First-principles data

DFT-PBE predicts that Ba2La4Rh11 (P-3m1, trigonal) has a volume of 21 Å³ per atom.

vdW-DF3-opt2 gives AgBiCl6 (C2, monoclinic) a volume of 29 Å³ per atom.

r2SCAN+rVV10 predicts that NbO2F (P4/mmm) has a volume of 15 Å³ per atom.

DFT (r2SCAN) gives SrAl2O4 (Pnma, orthorhombic) a volume of 10 Å³ per atom. In the lab, SrAl2O4 (P21) shows a volume of 13.71 Å³/atom (diffraction).

DFT (r2SCAN) predicts that KBiTe2 (R-3m, rhombohedral) has a volume of 37 Å³ per atom.

DFT (r2SCAN) gives NpAl3 (Pm-3m, cubic) a volume of 19 Å³ per atom.

DFT (r2SCAN) gives ScNi4As2 (P42/mnm, tetragonal) a volume of 13 Å³ per atom.

r2SCAN+rVV10 predicts that TlCaI3 (Cmcm, orthorhombic) has a volume of 49 Å³ per atom.

DFT (r2SCAN) gives CeTh2O6 (I4/mmm, tetragonal) a volume of 14 Å³ per atom.

r2SCAN+rVV10 gives HoInCl6 (F222) a volume of 28 Å³ per atom.

DFT-PBE gives CsBaPt2 (Pmmn, orthorhombic) a volume of 34 Å³ per atom.

optB86b-vdW predicts that CsSb4O6I (P6/mmm, hexagonal) has a volume of 24 Å³ per atom.

r2SCAN+rVV10 gives Cr2BrCl2F (Pm, monoclinic) a volume of 22 Å³ per atom.

DFT (r2SCAN) predicts that YNi4Cu (P-6m2, hexagonal) has a volume of 13 Å³ per atom.

r2SCAN+rVV10 gives monoclinic ZnWO4 a volume of 11 Å³ per atom. Experiment gives it a volume of 11.03 Å³/atom (diffraction).

DFT (r2SCAN) predicts that ordered Cs0.2Rb0.8F (I4/m, tetragonal) has a volume of 23 Å³ per atom.

r2SCAN+rVV10 gives InCl (Cmcm, orthorhombic) a volume of 29 Å³ per atom. In experiments on InCl (P213), the volume is 29.56 Å³/atom (diffraction).

DFT (r2SCAN) gives Gd2RuPd (P4/mmm, tetragonal) a volume of 21 Å³ per atom.

r2SCAN+rVV10 predicts that PdSe2 (C2/c, monoclinic) has a volume of 20 Å³ per atom. When PdSe2 (Pbca) is measured, the volume is 21.20 Å³/atom (diffraction).

r2SCAN+rVV10 predicts that LuOs2Si2 (I4/mmm, tetragonal) has a volume of 16 Å³ per atom.

DFT (r2SCAN) predicts that NaF (Pm-3m, cubic) has a volume of 11 Å³ per atom. As measured, NaF (Fm-3m) has a volume of 12.44 Å³/atom (303 K, diffraction).

DFT (r2SCAN) predicts that Nb2Sn5 (P-1, triclinic) has a volume of 23 Å³ per atom.

HSE06+D3 gives WTe2 (P63/mmc, hexagonal) a volume of 23 Å³ per atom.

r2SCAN+rVV10 predicts that Na3AlS3 (P21/c, monoclinic) has a volume of 22 Å³ per atom.

DFT (r2SCAN) gives YBi2O4Cl (P4/mmm, tetragonal) a volume of 17 Å³ per atom. Measurements on it find a volume of 16.46 Å³/atom (diffraction).

r2SCAN+U gives SrNiF6 (R-3m, rhombohedral) a volume of 12 Å³ per atom. Measurements on SrNiF6 (R-3m) find a volume of 12.02 Å³/atom (diffraction).

HSE06+D3 predicts that Na2PdCl6 (P21/c, monoclinic) has a volume of 22 Å³ per atom.

r2SCAN+rVV10 predicts that Ra3BiBO3 (P-421m, tetragonal) has a volume of 27 Å³ per atom.

rev-vdW-DF2 gives ordered SnSe0.5S0.5 (P21/m, monoclinic) a volume of 26 Å³ per atom.

DFT (r2SCAN) predicts that NiCu2Zn3 (P4/mmm, tetragonal) has a volume of 12 Å³ per atom.

DFT (r2SCAN) predicts that Zr7Pd13 (P4/mmm) has a volume of 17 Å³ per atom.

DFT (r2SCAN) predicts that ZrReSi (P-62m, hexagonal) has a volume of 16 Å³ per atom.